r²SCAN gives K2Mg(CO3)2 (R-3m) a net magnetization of 0.0 μ_B/atom. r²SCAN gives PrMg6Pt3 (Amm2) a volume of 21 Å^3/atom. r²SCAN+rVV10 predicts that RbAuS (Cmcm) has a bulk modulus of 21 GPa. r²SCAN gives LiHgZr2Te4 (P-3m1) a volume of 30 Å^3/atom. DD-r²SCANH with spin-orbit coupling gives CuScS2 (P3m1) an offset of the lowest direct gap above the band gap computed with DD-r²SCANH of 0.70 eV. GGA-PBE gives GdMg3Rh3 (R3c) a mass density of 6.96 g/cm3, a decomposition energy (negative if stable) of 199 meV/atom, an E_coh of 3.96 eV atom⁻¹ and a Fermi-level density of states of 0.48 per eV per atom. r²SCAN+D4 predicts that H2SeCl2O4 (Cm) has a volume of 16 Å^3/atom. r²SCAN gives K4Mo3Re6O27 (P3m1) a mass density of 6.59 g/cm3, a decomposition energy (negative if stable) of 53 meV/atom, an E_coh of 5.51 eV atom⁻¹ and a Fermi-level density of states of 0.20 per eV per atom. HSE predicts that ThZrCl8 (I-4) has a computed min. direct gap of 4.09 eV. HSE gives lithium selenide (P63mc) a computed VBM–CBM gap of 3.8 eV. r²SCAN+rVV10 predicts that RbBeP (Pmn21) has a mass density of 3.09 g/cm3, a decomposition energy (negative if stable) of 160 meV/atom and an E_coh of 3.18 eV atom⁻¹. r²SCAN+U gives Ba4Mn2Nb2O11 (C2/m) a volume of 15 Å^3/atom. r²SCAN predicts that AgHf2IrTe4 (Fd-3m) has a net magnetization of 0.0 μ_B/atom. r²SCAN predicts that Eu2H2S (P-3m1) has a net magnetization of 2.8 μ_B/atom. r²SCAN gives TcMnP (Pnma) a computed VBM–CBM gap of 0.0 eV. r²SCANh predicts that chalcopyrite copper aluminum diselenide has a net magnetization of 0.0 μ_B/atom. r²SCAN predicts that Sr2MnAs2 (Ibam) has a net magnetization of 0.0 μ_B/atom. r²SCAN+rVV10 predicts that CsNaCoO3 (P21) has a computed VBM–CBM gap of 1.3 eV. HSE gives sodium metaphosphate (P212121) a net magnetization of 0.0 μ_B/atom. When LiBO2 (P21/c) is measured, the formation enthalpy is -246.7 kcal/mol (298 K). r²SCAN gives lithium metaborate (C222) a formation energy from the elements of -2.5 eV atom⁻¹. r²SCAN gives BaBe4O5 (Cmcm) a mass density of 4.51 g/cm3, a decomposition energy (negative if stable) of 126 meV/atom and an E_coh of 5.97 eV atom⁻¹. HISS gives cubic strontium fluoride (Fm-3m) a computed E_g (HISS) of 10.23 eV and a computed excess of the smallest direct bandgap over the fundamental bandgap at the HISS level of 0.09 eV. r²SCAN+D4 gives mercury telluride (Pnma) (remark: the crystal is unstable) a negative of the reaction energy for O2 uptake of 3.10 eV per molecule. In the lab, LaRhO3 (Pnma) shows a density of 7.866 g/cm³ (perovskite, from unit-cell volume). r²SCAN gives perovskite lanthanum rhodate a mass density of 7.68 g/cm3, a decomposition energy (negative if stable) of -70 meV/atom and an E_coh of 5.97 eV atom⁻¹. Measurements on Co0.5Mn0.5B (alloy, Pnma) find a saturation moment per atom of 0.4245 μB (VSM). r²SCAN gives MnCoB2 (Pmn21) (remark: the magnetic order is undecided) a largest site-resolved magnetic moment of 2.23 Bohr magnetons, a μ_0M of 0.00 T, an unsigned degree of spin polarisation at E_F of 0.0 % and a FM stabilisation energy against the most favourable competing order of -3 meV per magnetic atom. r²SCAN gives Hf3Co8Ni12B6 (Fm-3m) (remark: the magnetic order is undecided) a net magnetization of 0.3 μ_B/atom. GGA-PBE gives Cs2CrBr4 (Cmce) a formation energy from the elements of -1.3 eV atom⁻¹. the RPA on formation and cohesion (on PBEsol's orbitals) gives L12 ZrRh3 (remark: from hcp Zr) a RPA formation energy of -0.70 eV atom⁻¹. HSE predicts that BeGeN2 (P-4m2) has a formation energy from the elements of -0.7 eV atom⁻¹. In experiments on LiMgN (alloy, Fm-3m), the band gap is 3.3 eV. HSE gives lithium magnesium nitride (P42/mmc) a computed min. direct gap of 3.54 eV. r²SCAN+U predicts that Ba2FeRuO6 (R-3m) has a largest site-resolved magnetic moment of 3.96 Bohr magnetons, a μ_0M of 0.00 T and a FM stabilisation energy against the most favourable competing order of -114 meV per magnetic atom. r²SCAN gives KBaPtF7 (P1) a net magnetization of 0.0 μ_B/atom.